Calculated properties

compound, space group, case, theory, calculated band gap [eV], measured
Pb3ZrSn2O9, Pmm2, -, LAK, 2.7, -
wurtzite GaN, P6_3mc, -, HSE06, 3.2, band gap 3.3 eV (298 K)
Ag3In4Sb, Pm, shear strain of +2.25% between the [100] and [010] directions, PBEsol, 0.0, -
tetragonal perovskite PbTiO3, -, "(110) biaxial strain, ε = -2%", LDA, 1.8, -
ordered Zr0.5Ti0.5NbSi2, Pmm2, -, LDA, 0.0, -
SrRuO3, P4/mbm, -, SCAN, 0.0, "SrRuO3 (Pnma): band gap 0 eV (a metal, no gap)"
HfSnPt2S8, C2/m, -, PBE, 0.6, -
phosgenite-type Pb2CO3Br2, -, under 7.5 GPa, PBE, 2.7, -